We ran PBEsol on Ag on the Si site in SiN2 (Pa-3) (substitution level 1/16) and found that its net spin magnetisation per cell is 1 μ_B and its largest local magnetic moment (spin contribution) is 0.305 μ_B.
When P on the Te site (site 3 of 6) in Cd4Zn3SeTe6 (R3m) (substitution level 1/18) is calculated with r2SCAN, the unit cell dimension a is 4.421 Å, the c is 76.57 Å, the average bond length at the dopant site (4 nearest neighbors) is 2.444 Å and the ΔV_atom/V_atom is -1.730 %.
When the (100) surface of Cs2HgSnTe4 (I-42m) (9.0 Å film) is calculated with PBEsol, the surface energy σ is 0.17 J/m².
When Co3IrAl3Ga intermetallic (Pmmm) is calculated with PBEsol+DMFT, the calculated bandgap is 0.00 eV.
When the cadmium zinc selenide Cd2ZnSe3 (P31m) is calculated with GW (G0W0 from r²SCAN), the calculated smallest direct gap is 1.807 eV. In experiments on Cd2ZnSe3 (alloy, P63mc), the band gap is 1.99 eV (295 K, photoluminescence).
When S on the N site in Hf4BN2 (Cmcm) (substitution level 1/12) is calculated with HISS, the average DOS within approximately ±0.4 eV of the Fermi level is 0.237 states/eV per atom.
When a (110) film of Mn2As (dimanganese arsenide) (~8 Å thick, outermost Mn replaced by Cu) is calculated with optPBE-vdW (remark: doubtful), the WF is 4.60 eV.
We ran HSE06 on Cr substituting for Mn in TiW2Mn (F-43m) (1 in 8) (remark: doubtful: it includes the strain energy of another functional's geometry) and found that its energy of substitution is -0.40 eV.
When a sheet of Hf3Zr2S4Se6 (Cm) (2-layer-thick film) is calculated with sX-LDA, the calculated bandgap is 0.96 eV.
We ran HSE06 on a neutral Mo-on-Se antisite defect (site 8 of 8) in tantalum tungsten molybdenum selenide TaWMo2Se8 (Cm) (supercell of 24 atoms) and found that its average DOS within approximately ±0.4 eV of the Fermi level is 0.032 states/eV per atom.
We ran r2SCAN on Sb substituting for Al in MnAl (P4/mmm) (1 in 16) (remark: doubtful) and found that its net spin magnetisation per cell is 40.37 μ_B.
We ran PBEsol on a neutral Pd-on-Fe antisite defect in FePtPd2 intermetallic (P4/mmm) (32 atoms per supercell, pure elements as reference) and found that its E_form is 0.17 eV.
When the calcium magnesium copper arsenide Ca3Mg2Cu2As4 (P-3m1) is calculated with HSE06, the calculated largest Eg near the Fermi energy is 0.959 eV and the calculated E_LUMO − E_HOMO is 0.959 eV.
When Zn2HfSiO6 (R3) is calculated with PBEsol, the ΔE_mix vs. R3c ZnHfO3 and R3c ZnSiO3 is -12.54 meV atom⁻¹.
We ran HSE06 on the neutral C interstitial in iron iridium boride FeIrB (Fdd2) (supercell of 24 atoms) and found that its average DOS within approximately ±0.4 eV of the Fermi level is 0.234 states/eV per atom, its degree of spin polarisation around EF is -19.77 %, its net spin magnetisation per cell is 22.65 μ_B and its largest local magnetic moment (spin contribution) is 3.221 μ_B.
When CaGeSeO6 (P312) is calculated with HISS+SOC, the calculated smallest direct gap is 6.277 eV.
When InGa4P4As (Cm) is calculated with HSE06, the average volume per atom is 21.9 Å³/atom.
When a (100)-oriented surface of ZrPd2Cu intermetallic (I4/mmm) (d_slab = 7.9 Å) is calculated with r²SCAN+rVV10, the WF is 4.26 eV.
When the iron rhodium sulfide FeRh2S4 (I41/amd) is calculated with r2SCAN, the average DOS within approximately ±0.4 eV of the Fermi level is 0.605 states/eV per atom.
When the neutral La vacancy in CaLaCo4 intermetallic (F-43m) (24 atoms per supercell, pure elements as reference) is calculated with r²SCAN+rVV10, the E_form is 1.17 eV.
When Na2H6N4C4O5F (Cm) (intermediate pair) is calculated with LDA (remark: doubtful: it includes the strain energy of another functional's geometry), the pair association energy (negative favors association) is -0.771 eV.
When Ga on the Zn site (site 1 of 2) in Cu13Zn3 intermetallic (P-6m2) (substitution level 1/9) is calculated with rev-vdW-DF2, the average DOS within approximately ±0.4 eV of the Fermi level is 0.281 states/eV per atom.
We ran r2SCAN on Pb3SSe2 (C2/c) and found that its E_f is -0.68 eV atom⁻¹.
We ran SevenNet-0 (machine-learned potential) on Cd on the Ti site in LN-type zinc metatitanate (substitution level 1/8) and found that its energy of substitution is 8.74 eV.
When Sr2Ca2MgZn3 intermetallic (Fmmm) is calculated with WC (remark: doubtful: it includes the strain energy of another functional's geometry), the ΔE_mix vs. I4/mmm Sr4MgZn3 and I4/mmm Ca4MgZn3 is 8.589 meV atom⁻¹.
We ran PET-OMat-S (machine-learned potential) on a substitutional Nb atom in 2H-silver (substitution level 1/36) and found that its energy of substitution is 1.69 eV.
When Ba2CaMgN8 (C2) is calculated with PBEsol (remark: doubtful: the cell and its end members may not have kept one structure), the ΔE_mix vs. C2 BaCaN4 and C2 BaMgN4 is 29.46 meV atom⁻¹.
We ran r2SCAN on the neutral P vacancy in barium palladium phosphide BaPd8P2 (C2/m) (33 atoms per supercell, pure elements as reference) and found that its E_form is 3.01 eV.
We ran r2SCAN on the (010) surface of Cu2GeO3 (Cc) (15.9 Å film) (remark: doubtful: the cells may differ in a second way, such as a distortion that only some of them made, so their differences needn't come from the stated change) and found that its CBM depth below vacuum is 5.37 eV.
We ran PBEsol on Ba3LaAg4 intermetallic (P4/mmm) and found that its E_f is -0.20 eV atom⁻¹.
When a neutral Mn-on-Hf antisite defect (14-fold site) in hafnium manganese arsenide Hf6MnAs2 (P31m) (27 atoms per supercell, pure elements as reference) is calculated with MACE-MPA-0 (machine-learned potential), the E_form is 0.69 eV.
When HfNbCN(11-20) surface (P3m1) (d_slab = 7.8 Å) is calculated with r²SCAN+SOC, the average DOS within approximately ±0.2 eV of the Fermi level is 0.472 states/eV per atom.